DFT results

Crystal & Space group & System & experiment & Theory & Remark & Calculated band-gap energy [eV] \\
\hline
2H-WTe2 & P63/mmc & -3% biaxial strain in the (0001) plane & WTe2 (1T' monolayer, Pmn21): band gap 0.06 eV (monolayer, film, ARPES) & PBE+rVV10L & - & 0.6 \\
CaMgSi (calcium magnesium silicide) & Pnma & (001) biaxial strain, ε = -0.75% & unstrained CaMgSi (Pnma): band gap 0.26 eV (photoemission) & DFT (r2SCAN) & doubtful: so small a gap may close between the k-points & 0.1 \\
AgCuSe (silver copper selenide) & P4/nmm & uniaxial [110] strain of +1.5%, laterally clamped & - & vdW-DF-C09 & - & 0.0 \\
TiVCo$_{2}$Si$_{2}$ (titanium vanadium cobalt silicide) & Pmn2$_{1}$ & - & - & DFT (LDA) & - & 0.0 \\
Hf$_{3}$AlC$_{2}$ (hafnium aluminum carbide) & P6$_{3}$/mmc & lattice fixed to that of Ta$_{3}$AlC$_{2}$ & - & DFT-PBEsol & - & 0.0 \\
Sr$_{2}$TiSnO$_{6}$ (strontium titanium tin oxide) & Fm$\bar{3}$m & - & - & PBE0 & - & 5.6 \\
cubic perovskite BiAlO$_{3}$ & - & external pressure of 8 GPa & - & DFT-PBEsol & - & 1.7 \\
B2 CsBr & - & +2.4% (110) biaxial strain, out-of-plane dimension fixed & unstrained CsBr (Pm-3m): band gap 7.18 eV & HSE06@PBE & - & 5.5 \\
SbP$_{4}$TaO$_{10}$ & Pc & - & - & HSE06+D3(BJ) & - & 2.7 \\
beta-NbRu & - & - & - & SCAN & - & 0.0 \\
W$_{2}$TeO$_{9}$ & Cmmm & - & - & WC & - & 0.3 \\
Ga$_{5}$AlAs$_{6}$ (gallium aluminum arsenide) & P3m1 & - & - & HSE06@PBE & - & 1.0 \\
ScBa$_{2}$NbO$_{6}$ (scandium barium niobium oxide) & P4/mmm & - & - & DFT-PBEsol & doubtful & 0.5 \\
Ruddlesden-Popper Sr2TiO4 & I4/mmm & at 8 GPa & Sr2TiO4 (I4/mmm): optical gap 3.46 eV (from a Tauc plot for an indirect gap, at an unstated temperature, by diffuse reflectance, on a powder) & GW (G₀W₀@PBE) & - & 3.9 \\
ZrTa$_{7}$C$_{8}$ (zirconium tantalum carbide) & P2/m & - & - & optB88-vdW & - & 0.0 \\
CoTa2 & Fm-3m & on the lattice of CoCu2 & unstrained CoTa2 (C16, I4/mcm): band gap 0 eV (a metal, no gap) & RPBE & - & 0.0 \\
RuCoIr$_{2}$Si$_{8}$ (ruthenium cobalt iridium silicide) & P2/m & - & - & revPBE & - & 0.0 \\
LaSb$_{5}$O$_{12}$ & R$\bar{3}$m & (0001) biaxial strain, ε = -2.4% & - & HSEsol & - & 4.5 \\
Zr$_{3}$Si$_{3}$N$_{8}$ & R3 & - & - & GLLB-SC & - & 4.6 \\
BePbCTe & I212121 & - & - & DFT (r2SCAN) & - & 0.0 \\
6H-SiC & P63mc & started as P63mc & band gap 2.86 eV (6H, 298 K, indirect) & HSE06@PBE & - & 3.0 \\
MoSSe & P$\bar{6}$m2 & uniaxial strain ∥ [1$\bar{1}$00]: -1.6% & MoSSe (P3m1): optical gap 1.68 eV (film, 1 layer, photoluminescence) & HSE06@PBE & - & 1.2 \\
1H-CaAlSi & P-6m2 & - & band gap 0 eV (a metal, no gap) & PBE+rVV10L & - & 0.0 \\
Mg$_{4}$Ga$_{2}$O$_{7}$ (magnesium gallium oxide) & P6$_{3}$/mmc & - & - & DFT-PBEsol & - & 2.5 \\